{"formula": "rhombohedral Ta3WC4", "sg": "R-3m", "xc": "PET-MAD-S 1.6 (machine-learned potential)", "volume per atom [A^3/atom]": 10.9}
{"formula": "bismuth(III) sulfide", "case": "two-dimensional crystal, +2% in-plane biaxial strain", "xc": "DFT-HSE06", "calculated smallest direct gap [eV]": 2.106}
{"formula": "skippenite (Bi2Se2Te)", "sg": "R-3m", "case": "-0.8% uniaxial strain along [11-20]", "xc": "DFT (LDA)", "strain energy per atom [meV atom⁻¹]": 0.354, "uniaxial stress (tension positive) [GPa]": -0.494}
{"formula": "hexagonal ThGa2", "sg": "P6/mmm", "case": "-0.75% equibiaxial strain in (0001)", "xc": "DFT-PBEsol", "density of states within about 0.2 eV of the Fermi energy [states/eV per atom]": 0.250, "Fermi velocity averaged over the Fermi surface [10⁵ m/s]": 4.750, "strain energy per atom [meV atom⁻¹]": 1.428, "average in-plane stress (tensile positive) [GPa]": -1.439}
{"formula": "vacancy-ordered double perovskite rubidium hexabromostannate", "sg": "Fm-3m", "xc": "PET-OMAD-S (machine-learned potential)", "volume per atom [A^3/atom]": 33.3}
{"formula": "FeIrNi2", "sg": "Pmm2", "case": "+1.5% uniaxial strain along [010]", "xc": "DFT-PBE", "length of lattice vector a [angstrom]": 3.599, "b lattice parameter [angstrom]": 3.735, "unit-cell edge length c [angstrom]": 7.249, "crystal density [g/cm³]": 12.46, "mean nearest-neighbour (NN) spacing [angstrom]": 2.518, "min. Ir–1NN distance [angstrom]": 2.552}
{"formula": "monoclinic Pb4SnS2Te3", "sg": "C2/m", "case": "+0.5% equibiaxial strain in (001)", "xc": "DFT-PBEsol", "length of lattice vector a [angstrom]": 13.90, "b lattice parameter [angstrom]": 6.267, "unit-cell edge length c [angstrom]": 9.763, "crystal density [g/cm³]": 7.699, "mean nearest-neighbour (NN) spacing [angstrom]": 2.987, "min. Te–1NN distance [angstrom]": 3.121}
{"formula": "tetragonal Sr2HfSnO6", "sg": "P4/mmm", "xc": "DFT-PBEsol", "enthalpy of formation [eV/atom]": -2.84}
{"formula": "trigonal WMoS2Se2", "sg": "P3m1", "case": "-1% equibiaxial strain in (0001)", "xc": "r2SCAN+rVV10", "lowest ω_opt(Γ) (< 0 if imaginary) [cm⁻¹]": 16.29}
{"formula": "monoclinic La4PdZnO8", "sg": "C2/m", "xc": "DFT-r2SCAN", "remark": "doubtful", "hole eff. mass (directional harmonic avg.) [m_0]": 1.527}
{"formula": "monoclinic TaNbO4", "sg": "P2_1/c", "xc": "SevenNet-0 (machine-learned potential)", "remark": "without LO-TO splitting", "highest Γ-point phonon frequency [cm⁻¹]": 602}
{"formula": "orthorhombic SnGe9", "sg": "Imm2", "case": "at 6 gigapascals", "xc": "DFT-PBEsol", "volume per atom [A^3/atom]": 22.2}
{"formula": "defect chalcopyrite zinc indium telluride", "case": "+0.5% equibiaxial strain in (001)", "xc": "DFT (LDA)", "ε⊥ (normal to the (001) plane) [%]": -0.541}
{"formula": "rhombohedral InAlO3", "sg": "R-3c", "xc": "HSE06@PBE", "calculated smallest direct gap [eV]": 3.480}
{"formula": "2H-cuprous aluminate", "case": "-1.2% equibiaxial strain in (0001)", "xc": "PET-OMat-S (machine-learned potential)", "volume per atom [A^3/atom]": 10.0, "experiment": "unstrained CuAlO2 (P63/mmc): volume 9.99 Å³/atom (diffraction)"}
{"formula": "hexagonal Mn5Ga3", "sg": "P6_3/mcm", "xc": "WC", "net spin moment [μB per atom]": 1.81}
{"formula": "tetragonal HfZrN2F2", "sg": "P-4m2", "xc": "DFT-PBEsol", "me* [m_0]": 1.18}
{"formula": "GeSc2Te4", "case": "two-dimensional crystal", "xc": "MACE-MPA-0 (machine-learned potential)", "remark": "without LO-TO splitting", "highest Γ-point phonon frequency [cm⁻¹]": 215}
{"formula": "cubic perovskite STO", "case": "-2% equibiaxial strain in (001)", "xc": "DFT (LDA)", "calculated smallest direct gap [eV]": 2.123, "experiment": "unstrained SrTiO3 (cubic perovskite, Pm-3m): smallest direct gap 3.75 eV (Γ-Γ)"}
{"formula": "orthorhombic ZrNb2N3", "sg": "Immm", "xc": "DFT-r2SCAN", "calculated band gap Eg [eV]": 0.00}
{"formula": "tetragonal BaSrO20", "sg": "P422", "case": "ε = +2% along [110], all other strain components zero", "xc": "PBE+D3(BJ)", "mean nearest-neighbour (NN) spacing [angstrom]": 1.401, "min. O–1NN distance [angstrom]": 1.233, "maximum first-shell bond length around oxygen [angstrom]": 1.278}
{"formula": "chromium trichloride", "case": "two-dimensional crystal", "xc": "DFT-PBEsol", "length of lattice vector a [angstrom]": 5.924, "mean nearest-neighbour (NN) spacing [angstrom]": 2.323, "distance between the outermost atomic planes [angstrom]": 2.642, "min. Cl–1NN distance [angstrom]": 2.323, "maximum first-shell bond length around chlorine [angstrom]": 2.323}
{"formula": "Cd3Hg2S3Se2", "sg": "R3m", "case": "-0.5% biaxial strain in the (0001) plane", "xc": "DFT-r2SCAN", "remark": "without LO-TO splitting", "highest Γ-point phonon frequency [cm⁻¹]": 286}
{"formula": "Zr6TiGeO16", "sg": "C2", "case": "-1.2% biaxial strain in the (001) plane", "xc": "DFT-r2SCAN", "volume per atom [A^3/atom]": 11.0}